Computed values

Ta2O5(010) slab in No. 59, thickness t = 19.7 Å | HSE06@PBE | calculated band gap: 2.90 eV; vs lab value: Ta2O5 (phase not stated): band gap = 4.0 eV (n-type)
rock salt ZrN, P replacing N (P_N), 1-in-16 replacement | PBEsol | lattice constant a: 4.601 Å | mean distance from the doped site to its 6 nearest neighbours: 2.432 Å | change in volume per atom: 3.269 %
Co in Fm-3m, (110) surface, 7.5 Å film | LDA (remark: doubtful: it includes the strain energy of another functional's geometry) | surface energy: 3.02 J/m2; vs lab value: Co (Fm-3m): mean surface energy = 2.282 J/m² (high temperature, near melting point)
Ca2Zn2S3Se in P3m1, (11-20) surface, 4.2 Å film | LDA (remark: doubtful: it includes the strain energy of another functional's geometry) | surface energy: 0.32 J/m2
WMoSSe3 in No. 156, Nb replacing W (Nb_W) (next to 6 Se), 16.7% Nb doping | PBEsol (remark: doubtful) | net spin moment of the cell: 0.000 μB | largest spin moment on one atom: 0.000 μB
ZB GaAs(110) slab, thickness t = 4.0 Å | HSE06@PBE | ionization energy: 5.59 eV; vs lab value: ionisation energy = 5.47 eV ((110) face)
rock-salt MgS in Fm-3m | PBEsol | lattice constant a: 5.178 Å; vs lab value: a = 5.19 Å (cF8)
HfVO4(010) slab in No. 65, thickness t = 9.9 Å | PBEsol | mean distance to the nearest neighbour: 1.933 Å | distance between the film's outermost nuclei: 8.920 Å | shortest distance between two atoms: 1.816 Å
Ga2SeS in No. 156, nanosheet, 1-layer slab | PBE+D3(BJ) | hole mass (harmonic mean over directions): 2.812 m_e
Mg6AgIn in P4/mmm, Li substituting for Mg (next to 4 In and 8 Mg), 1 in 24 | PBE | lattice constant a: 4.407 Å | lattice constant c: 8.828 Å | mean distance from the doped site to its 12 nearest neighbours: 3.143 Å | change in volume per atom: -0.603 %
NaLi6Sc in R-3m, (10-10) surface, 7.2 Å film | RPBE | density of states within about 0.2 eV of the Fermi level: 0.804 states/eV per atom
GaAl5As3P3 in No. 25 | PBE | mean distance from P to its 4 nearest neighbours: 2.404 Å